Computed values

crystal; symmetry; functional; shear elastic modulus [GPa]; Young's modulus [GPa]; observed
V3O7; Pmma, No. 51; r2SCAN; 34; 86; -
SbAs3O6; P21; r²SCAN+rVV10; 17; 41; -
layered perovskite Sr2RuO4; I4/mmm, No. 139; r2SCAN; 78; 199; shear modulus 66.79 GPa (single crystal, 295 K)
Ga4Ir5SiO20; Cmmm, No. 65; r2SCAN; 99; 261; -
YThCu6Be4; P6/mmm, No. 191; r2SCAN; 54; 141; -
Hf6Ga3Ge7Te2; I-4m2, No. 119; r²SCAN+rVV10; 71; 174; -
KPtGa2; P21/c, No. 14; r²SCAN+rVV10; 16; 42; -
La2CoCuGe2N2; P-4m2; PBEsol; 64; 167; -
Y2MgGeO6; Pmc21, No. 26; r2SCAN; 77; 195; -
Ni2In2Al; P-3m1; PBEsol; 64; 163; -
Pt3Bi5Se; P31m, No. 157; r²SCAN+D4; 17; 46; -
Mg2FeRu(P2O7)2; P-1, No. 2; r²SCAN+rVV10; 59; 153; -
Cu3Se2S; Cmcm, No. 63; r2SCAN; 24; 64; -
TiPdSi; Pnma; r2SCAN; 94; 241; -
Li7AlNb2O10; P-1, No. 2; r2SCAN; 68; 168; -
MgPtTe; F-43m, No. 216; r²SCAN+rVV10; 30; 82; -
Cu11Mg2BeInSn5Te20; P1; r²SCAN+rVV10; 22; 59; -
LiAl2SbTe2; Cmc21, No. 36; r²SCAN+rVV10; 17; 44; -
sinoite (Si2ON2); -; PBEsol; 93; 223; shear modulus 92 GPa (ceramic, hot-pressed), Young's modulus 230 GPa (ceramic, extrapolated to zero porosity, MgO additive, ultrasonic phase comparison)
W3C2; P31m, No. 157; r2SCAN; 195; 494; -
InRhO4; P21/c, No. 14; r2SCAN; 79; 207; -
RuPdZnTe; P-4m2, No. 115; r2SCAN; 23; 58; -
Sr2Ag2SeSF2; P4/nmm; r²SCAN+rVV10; 32; 83; -
PbCdI4; P21/c, No. 14; r²SCAN+rVV10; 6; 16; -